Simulation summary

Formula & expt. & Method & Volume [Å³/atom] \\
\hline
NaCl-type NaI & volume = 33.90 Å³/atom (diffraction) & RPBE & 37.7 \\